{"compound": "Pt2Ge3Si", "space_group": "Aem2", "method": "PBEsol", "density of states within about 0.4 eV of the Fermi level [states/eV per atom]": 0.294}
{"compound": "KAu2P", "space_group": "I-42d, tetragonal", "system": "+0.75% (001) biaxial strain", "method": "r2SCAN", "strain normal to the (001) plane [%]": -0.532}
{"compound": "Ti3Pt2NiSi3", "space_group": "P3m1", "system": "+2% uniaxial strain along [11-20]", "method": "HSE06", "calculated smallest direct gap [eV]": 1.795}
{"compound": "C6H16O14", "space_group": "P-1, triclinic", "system": "at 4 GPa", "method": "DSH", "calculated band gap [eV]": 9.41}
{"compound": "Cs2PdMgBr6", "space_group": "I4/mmm", "method": "PET-MAD-S 1.6 (machine-learned potential)", "volume [Å³ per atom]": 32.2}
{"compound": "CoAlGe", "space_group": "I-4m2, tetragonal", "method": "PBEsol+DMFT", "largest lasting moment of a d shell in the paramagnet [μB]": 0.136, "largest instantaneous moment of a d shell [μB]": 1.311, "mass enhancement of the quasiparticles": 1.244}
{"compound": "V2NbGa2", "space_group": "P4/mbm, tetragonal", "system": "-1.6% uniaxial strain parallel to [110]", "method": "r2SCAN", "calculated band gap [eV]": 0.00}
{"compound": "PdCdCu3", "space_group": "C2/c, monoclinic", "method": "MACE-MPA-0 (machine-learned potential)", "shear modulus (Hill average) [GPa]": 36.54, "Young's modulus (Hill average) [GPa]": 99.48, "Poisson's ratio (Hill average)": 0.361, "longitudinal speed of sound in a polycrystal [km/s]": 4.214, "transverse speed of sound in a polycrystal [km/s]": 1.964, "elastic Debye temperature [K]": 270.9}
{"compound": "Be2CuScTe4", "space_group": "I-42m, tetragonal", "method": "LDA", "volume [Å³ per atom]": 24.8}
{"compound": "Cu2ZnTiS2Se2", "space_group": "Fmm2, orthorhombic", "method": "LDA", "energy of formation [eV per atom]": -0.64}
{"compound": "CoRuHf3Si4", "space_group": "Cm, monoclinic", "method": "r2SCAN", "mean distance from the Ru site to its 3 nearest neighbours [Å]": 2.317}
{"compound": "MnCo2Fe9", "space_group": "P4/mmm", "method": "MEAM (force field)", "volume [Å³ per atom]": 11.7}
{"compound": "CuRhNi2Al2", "space_group": "Amm2", "method": "PBEsol", "energy of formation [eV per atom]": -0.44}
{"compound": "CsRbLa2O4", "space_group": "P-6m2, hexagonal", "method": "r2SCAN", "mean electron mass [electron masses]": 0.63}
{"compound": "CrIr7", "space_group": "Fm-3m, cubic", "system": "-1.5% (111) biaxial strain", "method": "PBEsol+DMFT", "largest lasting moment of a d shell in the paramagnet [μB]": 1.037, "largest instantaneous moment of a d shell [μB]": 2.306, "mass enhancement of the quasiparticles": 1.382}
{"compound": "C4H6O2S2", "space_group": "P-1, triclinic", "system": "at 6 GPa", "method": "r2SCAN+rVV10", "volume [Å³ per atom]": 8.4, "experiment": "C4H6O2S2 (P-1) at ambient pressure: volume 10.92 Å³/atom (153 K, diffraction)"}
{"compound": "In3GaSe3S", "space_group": "R3m, rhombohedral", "method": "rev-vdW-DF2", "remark": "without LO-TO splitting", "top optical phonon [cm⁻¹]": 265}
{"compound": "Zr2FeN", "space_group": "P63/mmc, hexagonal", "method": "PET-OMat-S (machine-learned potential)", "remark": "without LO-TO splitting", "top optical phonon [cm⁻¹]": 453}
{"compound": "Ga2SeS", "system": "isolated sheet", "method": "PBEsol", "remark": "doubtful", "electron affinity [eV]": 3.62}
{"compound": "Ta2Ru2SiGe", "space_group": "Pm, monoclinic", "method": "MACE-MPA-0 (machine-learned potential)", "energy of formation [eV per atom]": -0.26}
{"compound": "InAl5P6", "space_group": "C222, orthorhombic", "system": "-2.25% (001) biaxial strain", "method": "PBEsol", "mean electron mass [electron masses]": 0.34}
{"compound": "Pu3Sn", "space_group": "P4mm, tetragonal", "system": "(100) plane strained biaxially by +1.5%, remaining dimensions unchanged", "method": "PBEsol", "remark": "doubtful: the result may have an error that comes from the set-up or the analysis", "largest spin moment on one atom [μB]": 5.083}
{"compound": "Ga6AlN2As5", "space_group": "Cm, monoclinic", "system": "-2.4% uniaxial strain parallel to [010]", "method": "r2SCAN", "calculated band gap [eV]": 0.26}
{"compound": "Y3Ta2N5O2", "space_group": "I4/mmm, tetragonal", "method": "r2SCAN", "energy of formation [eV per atom]": -2.08}